Calculated properties

Q: What does HSE06 hybrid DFT give for GaAs (R-3m) (remark: doubtful: the step to a band edge, which was taken from another method's bands, may not hold here)?
A: The computed band gap is 0.83 eV.
Experiment gives GaAs (sphalerite, F-43m) a band gap of 1.43 eV (at Γ).

Q: What does GGA-PBE give for vacancy-ordered double perovskite Rb2TeCl6?
A: The computed band gap is 2.65 eV.
Measurements on it find an optical gap of 2.38 eV (300 K, diffuse reflectance).